| crystal | symmetry | system | functional | remark | result | experimental value |
|---|---|---|---|---|---|---|
| Al2Se2Te | I4_1md, no. 109 | S atom occupying a Te lattice site (S_Te), substituted fraction x = 1/8 | vdW-DF3-opt1 | - | computed maximum gap around the Fermi energy 2.426 eV; computed HOMO-LUMO gap 2.426 eV | - |
| Pb5Sn3S8 | Pmm2 | neutral Sn-on-Pb antisite (site 1 of 4), 32-atom cell | HSE06 | doubtful: the cells may differ in a second way, such as a distortion that only some of them made, so their differences needn't come from the stated change | computed maximum gap around the Fermi energy 0.456 eV; computed HOMO-LUMO gap 0.456 eV | - |
| Sr4PbO5 | I4, no. 79 | Sn atom occupying a Pb lattice site (Sn_Pb), substituted fraction x = 1/4 | PBEsol | - | computed maximum gap around the Fermi energy 2.331 eV; computed HOMO-LUMO gap 2.331 eV | - |
| KClF6 | R-3, no. 148 | - | HSE06 | - | computed maximum gap around the Fermi energy 4.437 eV; computed HOMO-LUMO gap 4.437 eV | - |
| tetragonal silver indium sulfide | - | Ti atom occupying an Ag lattice site (Ti_Ag), substituted fraction x = 1/8 | HISS | doubtful: the moment doesn't fit the electron count, so bands are partly filled on this k-mesh | computed maximum gap around the Fermi energy 1.166 eV; computed HOMO-LUMO gap 0.000 eV; total spin moment ms of the cell 2.25 Bohr magnetons; maximum site-projected spin moment 1.581 Bohr magnetons | undoped AgInS2 (chalcopyrite, I-42d): band gap = 1.9 eV |
| CdZn4S2Se3 | Imm2, no. 44 | F atom occupying a S lattice site (F_S) (next to 4 Zn), substituted fraction x = 1/6 | PBEsol | doubtful: the moment doesn't fit the electron count, so bands are partly filled on this k-mesh | computed maximum gap around the Fermi energy 0.568 eV; computed HOMO-LUMO gap 0.000 eV | - |
| ordered Ge0.2Si0.8O2 | F222, no. 22 | neutral Si monovacancy (V_Si), periodic cell with 30 atoms | DD-RSH-CAM | - | computed maximum gap around the Fermi energy 10.31 eV; computed HOMO-LUMO gap 10.31 eV | - |
| Ga7P3As4 | Imm2 | - | r2SCAN | - | computed maximum gap around the Fermi energy 1.466 eV; computed HOMO-LUMO gap 1.466 eV | - |
| Ca8AuBi5 | I-4, no. 82 | - | LDA | - | computed maximum gap around the Fermi energy 0.476 eV; computed HOMO-LUMO gap 0.476 eV | - |
| scheelite-type barium molybdate | - | Ce atom occupying a Ba lattice site (Ce_Ba), substituted fraction x = 1/4 | RS-DDH | doubtful | computed maximum gap around the Fermi energy 2.304 eV | undoped BaMoO4 (scheelite, I41/a): optical gap = 4.3 eV (powder, solid-state synthesis at 900 C, crystallite size 154 nm, UV-Vis absorption) |
| Ga4Al2P3Sb3 | P3m1, no. 156 | - | HSE06 | - | computed maximum gap around the Fermi energy 0.323 eV; computed HOMO-LUMO gap 0.323 eV | - |
| chalcopyrite cadmium silicon arsenide | - | Ca atom occupying a Cd lattice site (Ca_Cd), substituted fraction x = 1/8 | HSE06 | - | computed maximum gap around the Fermi energy 1.448 eV; computed HOMO-LUMO gap 1.448 eV | undoped CdSiAs2 (chalcopyrite, I-42d): band gap = 1.55 eV (298 K, direct) |
| RuAl2 | I4/mmm, no. 139 | Co atom occupying an Al lattice site (Co_Al), substituted fraction x = 1/32 | HISS | doubtful: the moment doesn't fit the electron count, so bands are partly filled on this k-mesh | computed maximum gap around the Fermi energy 0.302 eV; computed HOMO-LUMO gap 0.000 eV; total spin moment ms of the cell 1.5 Bohr magnetons; maximum site-projected spin moment 1.779 Bohr magnetons | undoped RuAl2 (Fddd): band gap = 0.3 eV (polycrystal, 95% dense, Arrhenius fit of resistivity above 500 K) |
| K3YCl6 | R-3, no. 148 | - | DD-PBE0 | - | computed maximum gap around the Fermi energy 8.955 eV; computed HOMO-LUMO gap 8.955 eV | - |
| Cd2Zn4STe5 | P1, no. 1 | neutral S on the Te site (S_Te) (site 4 of 5), periodic cell with 24 atoms | PBEsol | - | computed maximum gap around the Fermi energy 0.731 eV; computed HOMO-LUMO gap 0.731 eV | - |
| montebrasite (LiHAlPO5) | - | Sn atom occupying a P lattice site (Sn_P), substituted fraction x = 1/4 | PBEsol | - | computed maximum gap around the Fermi energy 4.021 eV; computed HOMO-LUMO gap 0.000 eV | - |